Calculated properties

[r²SCAN] FeMnSi2Zr (I-4m2, tetragonal): mean atomic volume = 14.4 Å^3/atom
[r²SCAN] BaSi (Pnma, orthorhombic): mean atomic volume = 31.3 Å^3/atom; vs experiment: BaSi (Cmcm): volume 30.97 Å³/atom (diffraction)
[r²SCAN] Mg2Ni2Pu (Pmmn, orthorhombic): mean atomic volume = 18.6 Å^3/atom
[r²SCAN+U] CrMoO6 (Pm, monoclinic): mean atomic volume = 15.0 Å^3/atom
[r²SCAN+rVV10] Mo2O11V2 (P-1, triclinic): mean atomic volume = 12.7 Å^3/atom
[r²SCAN] ILiO6Sr2 (C2/m, monoclinic): mean atomic volume = 12.4 Å^3/atom
[r²SCAN] Ba3ClF5 (P4/mmm, tetragonal): mean atomic volume = 21.4 Å^3/atom
[r²SCAN+rVV10] PbTe3Th (Pnma, orthorhombic): mean atomic volume = 34.5 Å^3/atom
[HSE06+D3] BiCl6Sb (P3, trigonal): mean atomic volume = 27.8 Å^3/atom
[r²SCAN] CaO6Sr2Te (C2/m, monoclinic): mean atomic volume = 13.9 Å^3/atom; vs experiment: CaO6Sr2Te (P21/c): volume 13.91 Å³/atom (diffraction)
[r²SCAN] Ac2Cu2In (P4/mbm, tetragonal): mean atomic volume = 26.9 Å^3/atom
[r²SCAN] LuPt2Si2 (Fmmm, orthorhombic): mean atomic volume = 16.9 Å^3/atom; vs experiment: LuPt2Si2 (I4/mmm): volume 16.67 Å³/atom (diffraction)